{"compound": "B2 CoBe", "method": "DFT (PBEsol)", "density of states within about 0.4 eV of the Fermi level [states/eV per atom]": 0.882, "spin polarisation near the Fermi level [%]": -41.79, "largest spin moment on one atom [μB]": 0.406, "Drude plasma energy (mean over directions) [eV]": 7.179, "resistivity times mean free path, ρλ (mean over directions) [10⁻¹⁶ Ω m²]": 4.731}
{"compound": "GaP", "system": "(110) facet, 7.7 Å film", "lab value": "ionisation energy = 6.01 eV ((110) face)", "method": "rSCAN", "ionization energy [eV]": 5.70}